First-principles data

Q: What does LDA give for CaC2-type LuC2(100) surface [No. 139] (8.8 Å film)?
A: The N(E) within ~0.2 eV of E_F is 0.307 states/eV per atom.

Q: What does PBEsol give for Zr substituting for Sc in GdScFe4 [F-43m] (1 in 4) (remark: not the ground state)?
A: The N(E) within ~0.4 eV of E_F is 1.040 states/eV per atom, the DOS spin polarization near E_F is -19.46 %, the M_tot per cell is 50.96 μB and the maximum site-projected spin moment is 6.646 μB.

Q: What does SevenNet-0 (machine-learned potential) give for a neutral germanium antisite on the silicon site (site 1 of 2) in Sn2GeSi3N8 [No. 5] (28-atom cell, from the pure elements)?
A: The formation energy is 2.32 eV.

Q: What does PBEsol give for Ge2SiC(11-20) surface [No. 156] (7.1 Å film)?
A: The specific surface energy is 0.61 J/m2.

Task: estimate the PBE result for the (110) surface of NbC [F-43m] (3.4 Å film).
Answer: E_vac − E_F 4.23 eV
Experimentally, NbC (Fm-3m) has a work function of 4.02 eV (298 K).

Task: estimate the WC result for the (11-20) surface of HgSnCO [R3m] (10.9 Å film).
Answer: computed bandgap energy 0.42 eV

Task: estimate the revPBE+D3(BJ) result for MgGeN2(11-20) surface [No. 156] (4.8 Å film).
Answer: E_vac − E_CBM 3.89 eV

Q: What does PET-MAD-S 1.6+D3(BJ) (machine-learned potential) give for In2SeS [R3m]?
A: The bulk modulus B is 31 GPa.

Q: What does PBE give for Sn4Pd [No. 68] (remark: doubtful: it includes the strain energy of another functional's geometry)?
A: The formation energy from the elements is -0.21 eV atom⁻¹.
Measurements on Sn4Pd (Ccce) find a formation enthalpy of -135 kJ/mol.

Q: What does PBE+D3(BJ) give for Ba2LaSbO6 [C2/m]?
A: The formation energy from the elements is -2.69 eV atom⁻¹.

Q: What does RPBE give for a (001) film of Au (about 10 Å thick, with Pt for the outermost Au) (remark: doubtful)?
A: The N(E) within ~0.2 eV of E_F is 0.937 states/eV per atom.

Q: What does MEAM (force field) give for Cu4Pt [No. 166]?
A: The shear modulus (VRH average) is 51.75 GPa, the VRH Young's modulus is 140.7 GPa, the elastic stiffness constant C11 is 274.0 GPa, the elastic stiffness constant C12 is 139.0 GPa, the elastic stiffness constant C13 is 118.5 GPa and the elastic stiffness constant C33 is 219.2 GPa.

Task: estimate the PBE result for SnPb4Se5 [No. 139].
Answer: elastic stiffness constant C44 17.29 GPa, Poisson's ratio (Voigt–Reuss–Hill average) 0.256, polycrystalline longitudinal elastic wave velocity v_l 3.348 km/s, transverse sound velocity v_t of the polycrystalline aggregate 1.917 km/s and θ_D from elastic constants 205.0 K

Task: estimate the HSE06@PBE result for a sheet of Ga4TeS3 (remark: doubtful).
Answer: E_vac − E_CBM 3.92 eV

Task: estimate the PBEsol result for Sc3InN4 [C2/m].
Answer: unit-cell edge length a 20.95 angstrom, unit-cell edge length b 3.200 angstrom, c 5.539 angstrom and cell angle beta (conventional cell) 95.39 degrees

Task: estimate the PET-OMAD-S+D3(BJ) (machine-learned potential) result for ZnSiN2 [No. 160].
Answer: formation energy from the elements -0.69 eV atom⁻¹

Task: estimate the PBE+D3(BJ) result for a germanium-for-aluminum substitution in AlBNP [No. 156] (1 in 9).
Answer: substitution energy 1.77 eV

Task: estimate the PW91 result for zinc-blende SiGe(110) surface (9.8 Å film, hydrogen-capped).
Answer: ionisation energy 4.58 eV

Q: What does PBE give for a (0001) film of Al3In (about 8 Å thick) (remark: doubtful)?
A: The N(E) within ~0.2 eV of E_F is 0.536 states/eV per atom.

Q: What does r2SCAN give for a nitrogen-for-oxygen substitution (site 3 of 3) in Li3AsO4 [No. 31] (1 in 16)?
A: The unit-cell edge length a is 6.227 angstrom, the unit-cell edge length b is 5.377 angstrom, the c is 4.999 angstrom, the mean dopant–neighbour distance over the 4 closest atoms is 1.966 angstrom and the per-atom volume change ΔV/V_0 is 0.983 %.

Q: What does PET-OMAD-S (machine-learned potential) give for Zn2CdSSe2(010) surface [No. 8] (4.1 Å film)?
A: The specific surface energy is 0.32 J/m2.

Task: estimate the PBEsol result for In2BaSiGe [No. 107].
Answer: V/N 25.3 Å^3/atom

Q: What does CHGNet 0.3.0 (machine-learned potential) give for Ni3Ti3O8 [No. 166]?
A: The bulk modulus B is 140 GPa.

Task: estimate the LDA result for the (11-20) surface of MgAl [R-3m] (9.1 Å film).
Answer: computed bandgap energy 0.00 eV
Experiment gives bulk MgAl (phase not stated) a band gap of 0 eV (metallic, no gap).